We ran GGA-PBEsol on V2Ru3 (space group I4/mmm, no. 139) and found that its elastic stiffness constant C33 is 382.4 GPa, its elastic stiffness constant C44 is 102.4 GPa, its ν (Hill average) is 0.328, its speed of sound (longitudinal, polycrystalline) is 6.335 km/s, its transverse wave speed cT in a polycrystalline solid is 3.202 km/s and its Debye temperature from elastic constants is 450.6 K.

When Ag2GaBTeSe3 (space group P1, no. 1) is calculated with HSE (remark: doubtful: it includes the strain energy of another functional's geometry), the ΔE_mix vs. I-4 Ag2GaBSe4 and I-4 Ag2GaBTe4 is 11.85 meV per atom.

When Cu2HgGeS2Te2 (space group Fmm2) (+1.6% biaxial strain in the (010) plane) is calculated with PET-OMat-S (machine-learned potential), the strain energy is 3.694 meV per atom and the average in-plane stress (tensile positive) is 1.486 GPa.

We ran PET-OMAD-S (machine-learned potential) on ZrIn2Ga (space group P4/mmm, no. 123) and found that its lowest zone-center optical phonon frequency (negative if imaginary) is 108.3 cm-1.

When Sc2Zr2CoNiZn2 (space group I4mm, no. 107) (pressure: 2 GPa) is calculated with GGA-PBEsol (remark: doubtful: the average over energy may be far from the value at the Fermi level itself, and can even change the other way), the mean density of states in a window of roughly ±0.2 eV centred on EF is 0.831 states/eV per atom.

We ran GGA-PBEsol on stannite-type Cu2HgSnTe4 (+2.25% (001) biaxial strain, out-of-plane dimension fixed) and found that its lowest zone-center optical phonon frequency (negative if imaginary) is 38.78 cm-1.

When Zn2GeSiP4 (space group I-42m, no. 121) is calculated with PET-OMat-S (machine-learned potential), the lowest zone-center optical phonon frequency (negative if imaginary) is 113.7 cm-1, the average lattice thermal conductivity at 300 K is 31.00 W/mK, the 300 K lattice thermal conductivity (LTC) transverse to the c axis is 32.67 W/mK, the κL,c(300 K) is 27.65 W/mK and the isotropic average of the lattice thermal conductivity tensor at 300 K in the absence of isotopic disorder is 32.95 W/mK.

When YScAg2 (space group P4/mmm, no. 123) (at the lattice parameters of YScCu2) is calculated with r²SCAN, the mean density of states in a window of roughly ±0.2 eV centred on EF is 0.650 states/eV per atom, the avg. Fermi velocity vF is 4.689 10⁵ m/s, the direction-averaged Drude plasma frequency is 5.125 eV, the free-carrier plasma energy in the ab plane is 5.387 eV, the Drude plasma frequency for light polarized along c is 4.556 eV and the product of resistivity and electron mean free path, averaged over directions is 10.99 10⁻¹⁶ Ω m².

We ran r2SCAN+D3(BJ) on Ir4P4Te3S (space group R3) (-1.5% biaxial strain in the (0001) plane) and found that its average volume per atom is 17.3 Å3/atom.

When CuAl2-type Ta2Ni (space group I4/mcm) (-1% biaxial strain in the (100) plane) is calculated with HSE, the mean density of states in a window of roughly ±0.2 eV centred on EF is 0.689 states/eV per atom, the strain energy is 3.410 meV per atom and the average in-plane stress (tensile positive) is -3.692 GPa.

When YTiPt4Al2 (space group P-6m2, no. 187) is calculated with r²SCAN, the room-temperature resistivity is 31.3 μΩ cm.

We ran LDA+U on KFeO6Cl (space group P312) (remark: doubtful) and found that its CBM effective mass is 3.17 mₑ.

We ran r²SCAN on CdHgZnS3 (space group P3m1, no. 156) and found that its CBM effective mass is 0.12 mₑ.

We ran r²SCAN on InGa3P2Sb2 (space group R3m, no. 160) (at the lattice parameters of InGa3As2Sb2) and found that its lowest zone-center optical phonon frequency (negative if imaginary) is 35.32 cm-1.

When SrCuH3 (space group Cmc21) is calculated with mBEEF, the mh* (harmonic average over directions) is 0.558 mₑ.

We ran GGA-PBEsol on Ge7SSe5Te (space group R3m, no. 160) and found that its Debye temperature from elastic constants is 281.6 K.

When CdZn4Se2Te3 (space group R3m, no. 160) is calculated with optB88-vdW, the mh* (harmonic average over directions) is 0.161 mₑ.

We ran OFR2 on Hf2NbTiN2 (space group Amm2, no. 38) and found that its average volume per atom is 13.9 Å3/atom.

We ran MACE-MPA-0 (machine-learned potential) on ZrTi3Si4 (space group Cm, no. 8) (under uniaxial strain of +2% in the [100] direction) and found that its average volume per atom is 15.7 Å3/atom.

When BaCaMg2In2 (space group P-3m1) is calculated with r²SCAN, the room-temperature resistivity is 40.2 μΩ cm.

We ran GGA-PBEsol on Rb2K2CdP2 (space group R-3m, no. 166) and found that its average volume per atom is 37.1 Å3/atom.

When TiTa4Mo (space group C2/m, no. 12) (under uniaxial strain of +1.5% in the [100] direction) is calculated with r²SCAN, the a-axis lattice constant is 10.45 Å, the b is 3.210 Å, the length of lattice vector c is 6.604 Å, the mass density is 13.73 g/cc, the mean distance to the closest neighbouring atom is 2.776 Å and the minimum distance from Mo to its nearest neighbors is 2.745 Å.

When LaAlPAs (space group Cm, no. 8) is calculated with MVS, the CBM effective mass is 0.41 mₑ.

When RbBrF6 (space group R-3m) (+3% biaxial strain in the (10-10) plane) is calculated with r²SCAN (remark: without LO-TO splitting), the highest optical phonon frequency at Γ is 560 cm-1. Measurements on unstrained RbBrF6 (R-3) find a highest zone-centre phonon of 564 cm⁻¹ (powder, Raman spectroscopy at room temperature).